Calculated properties

With GGA-PBE, we obtain for trigonal CdZn5O6 [P3m1] a density of 5.688 g/cm³, a mean distance to the nearest neighbour of 2.010 Å, a lattice constant a of 3.324 Å, a lattice constant c of 16.34 Å and a mean distance from the Cd site to its 4 nearest neighbours of 2.185 Å.
Calculations on VWSi4 [C2/m] (+2% biaxial strain in the (001) plane) with GGA-PBE yield a density of states within about 0.2 eV of the Fermi level of 0.343 states/eV per atom, an energy relative to the unstrained cell of 13.24 meV/atom and a mean in-plane stress, positive in tension of 7.764 GPa.
With GGA-PBEsol, we obtain for tetragonal AuNi2 [I4/mmm] (antiferromagnetic order between adjacent (110) planes) (remark: doubtful) a density of states within about 0.4 eV of the Fermi level of 1.463 states/eV per atom.
With GGA-PBEsol, we obtain for bcc magnesium metal a volume of 22.4 Å³/atom. When Mg (P63/mmc) is measured, the volume is 23.24 Å³/atom (diffraction).
Calculations on orthorhombic Ca2SnSb [Amm2] with LAK yield an energy of formation of -0.64 eV/atom.
Calculations on tetragonal CdHgSTe [P4/mmm] with RPBE (remark: doubtful) yield a mean Fermi velocity of 6.806 10⁵ m/s.
Calculations on cubic Li3Pt [Fm-3m] with GGA-PBEsol yield a density of 6.636 g/cm³.
Calculations on hexagonal KSrCO3F [P-6m2] (+3% biaxial strain in (11-20), no Poisson relaxation) with GGA-PBE (remark: without LO-TO splitting) yield a top optical phonon of 1394 cm-1.
With LDA, we obtain for tetragonal CuSn7O8 [I4mm] a theoretical band gap of 0.00 eV.
Calculations on trigonal AuBiSe2 [P3m1] with BLYP (remark: doubtful: it relaxed to a cell whose proportions differ from the given one's by over 8%) yield a volume of 39.0 Å³/atom.
With GGA-PBE, we obtain for D022 niobium trialuminide a density of states within about 0.2 eV of the Fermi level of 0.132 states/eV per atom.
With GGA-PBEsol, we obtain for tetragonal CoPt2NiAl4 [I4mm] (biaxially strained by +2% in the (001) plane) a lattice constant a of 4.112 Å, a lattice constant c of 12.43 Å, a density of 9.729 g/cm³, a mean distance to the nearest neighbour of 2.519 Å, a shortest distance from Al to its first shell of neighbours of 2.493 Å and a longest distance from Al to its first shell of neighbours of 3.131 Å.